First-principles data

formula; space group; case; functional; remark; result; experimental value
SnSi5; P3m1; -0.5% biaxial strain in the (0001) plane; DFT (PBE); -; lowest optical phonon at the zone centre (negative if imaginary) 66.75 cm⁻¹; -
PtS₂Se₂Sn; -; free-standing 2D crystal, uniaxially strained in-plane by +2%, normal to a shortest lattice vector, remaining dimensions unchanged; r2SCAN meta-GGA; doubtful; ionization energy 5.76 eV; -
Cl₆FeRu; -; free-standing 2D crystal; HSE06 hybrid DFT; doubtful; calculated band gap 0.00 eV; -
CO₂Sn₂; -; free-standing 2D crystal, under an in-plane biaxial strain of +3%; HSE06@PBE; -; ionization energy 7.87 eV; -
rhombohedral CdO₃Sn; -; -; SevenNet-0 (machine-learned potential); -; volume 13.6 Å³/atom; -
HgS₄Zn₃; P3m1, no. 156; biaxial ε∥ = +0.75%, (0001) plane; DFT (PBE); doubtful; "mean electronic relative permittivity 6.935; long-wavelength refractive index (mean over directions) 2.633"; -
C₆Si₅Sn; Cm, no. 8; biaxial ε∥ = -2.4%, (001) plane; MACE-MPA-0 (machine-learned potential); -; volume 11.1 Å³/atom; -
VTaC2; R-3m; +1% biaxial strain in the (10-10) plane; PET-OMAD-S (machine-learned potential); -; "energy relative to the unstrained cell 3.160 meV/atom; mean in-plane stress, positive in tension 5.200 GPa"; -
Cd₂S₃SeZn₂; Pmm2, no. 25; -; PET-MAD-S 1.6+D3(BJ) (machine-learned potential); -; "shear modulus (Hill average) 22.05 GPa; Young's modulus (Hill average) 59.50 GPa; Poisson's ratio (Hill average) 0.349; longitudinal speed of sound in a polycrystal 4.431 km/s; transverse speed of sound in a polycrystal 2.133 km/s; elastic Debye temperature 252.0 K"; -
N₂SiZn; P3m1, no. 156; -; GW (G₀W₀@PBE); -; calculated smallest direct gap 1.785 eV; -
Co₃Fe₂Pt; Cmmm, no. 65; biaxial ε∥ = -1%, (001) plane; PET-OMat-S (machine-learned potential); -; "energy relative to the unstrained cell 0.662 meV/atom; mean in-plane stress, positive in tension -0.758 GPa"; -
C; Fd-3m; +1.2% biaxial strain in the (001) plane; DFT (PBE); -; calculated band gap 3.80 eV; unstrained C (diamond, Fd-3m): band gap 5.5 eV (300 K)
MgO₇Si₂Sn; C2, no. 5; -; DFT (PBEsol); -; calculated smallest direct gap 3.095 eV; -
Al₄GaInN₆; P3m1, no. 156; biaxial ε∥ = +2.4%, (112̄0) plane; DFT (PBEsol); -; volume 11.8 Å³/atom; -
AlCu₃FePd₃; P4̄m2, no. 115; biaxial ε∥ = +2.4%, (001) plane; DFT (PBEsol); -; "lattice constant a 3.783 Å; lattice constant c 7.363 Å; density 9.340 g/cm³; mean distance to the nearest neighbour 2.613 Å; shortest distance from Fe to its first shell of neighbours 2.657 Å; longest distance from Fe to its first shell of neighbours 2.694 Å"; -
Pt₂Th; Fd3̄m, no. 227; with the lattice vectors of ThIr₂; DFT (PBEsol); doubtful: differences from other cells or methods may come from unequal k-meshes, smearings or other settings; "shear modulus (Hill average) 92.73 GPa; Young's modulus (Hill average) 246.4 GPa; elastic constant C11 337.8 GPa; elastic constant C12 190.0 GPa; elastic constant C44 107.9 GPa"; -
InGaTe2; P-6m2; -; DFT-LDA; doubtful: the gap is so narrow that the bands may be crossed or inverted; calculated smallest direct gap 0.311 eV; -
AlGeLaO₆Ti; F4̄3m, no. 216; -; DFT (PBEsol); without LO-TO splitting; top optical phonon 837 cm-1; -
Cs₂P₂Si; Ibam, no. 72; uniaxial strain ε = -1% along [010]; DFT (PBEsol); -; volume 31.7 Å³/atom; unstrained Cs2P2Si (Ibam): volume 32.66 Å³/atom (diffraction)
α-Cl₉Cs₃Sb₂; P321, no. 150; under 4 GPa pressure; HSE06@PBE; -; calculated smallest direct gap 2.571 eV; Cl9Cs3Sb2 (orthorhombic beta phase, Pnma) at ambient pressure: optical gap 2.86 eV (UV-vis absorption)
SSeW; -; free-standing 2D crystal, under an in-plane biaxial strain of +1%; GFN1-xTB (tight binding); -; lowest optical phonon at the zone centre (negative if imaginary) 210.4 cm⁻¹; -
MgSiPAs; R3m; +3% biaxial strain in the (0001) plane, other dimensions held; LAK; -; calculated band gap 0.00 eV; -
ZnTe; F-43m; +1% biaxial strain in the (111) plane; DFT (PBE); -; lowest optical phonon at the zone centre (negative if imaginary) 162.5 cm⁻¹; -
MnNbRu₂; Fm3̄m, no. 225; -; rSCAN; -; "density of states within about 0.2 eV of the Fermi level 0.674 states/eV per atom; mean Fermi velocity 3.742 10⁵ m/s; spin polarisation near the Fermi level 69.89 %; largest spin moment on one atom 3.690 μB"; -
F₆NiPt; R3̄, no. 148; biaxial ε∥ = +1.5%, (0001) plane; LDA+U; -; net moment 0.25 μB/atom; unstrained F6NiPt (LiSbF6 type, R-3): saturation moment per atom 0.136 μB (4.2 K, magnetization vs 1/H)
S₈Ta₃V; P3m1, no. 156; -; HSE06 hybrid DFT; -; largest spin moment on one atom 1.086 μB; -
Ni₃Pt; R3̄m, no. 166; -; DFT (PBE); -; net moment 0.58 μB/atom; Ni0.75Pt0.25 (alloy): saturation moment per atom 0.44 μB
Al₃Co₂Sm; P6/mmm, no. 191; (0001) biaxial strain, ε∥ = +1.5%, ε⊥ = 0; DFT (PBEsol); doubtful: the reference from which the result counts may be unsound; energy relative to the unstrained cell -0.094 meV/atom; -
C₂HfN₃Ti₄; R3m, no. 160; biaxial ε∥ = -1%, (0001) plane; PET-OMat-S (machine-learned potential); -; "energy relative to the unstrained cell 3.355 meV/atom; mean in-plane stress, positive in tension -5.266 GPa"; -
W3MoS8; P-6m2; +2.4% uniaxial strain along [0001]; DFT-LDA; -; calculated band gap 0.88 eV; Mo0.25W0.75S2 (alloy, P63/mmc): optical gap 1.9 eV (1 layer, reflectance contrast at room temperature)
AlAs₄Ga₃; Amm2, no. 38; +2.25% [100]/[010] shear strain; DFT (PBEsol); -; lowest optical phonon at the zone centre (negative if imaginary) 56.13 cm⁻¹; -
InN₃ScY; P3̄m1, no. 164; 33% unlike-species pairs, P3̄m1 ordering; DFT-LDA; doubtful: it includes the strain energy of another functional's geometry; energy of formation -1.40 eV/atom; -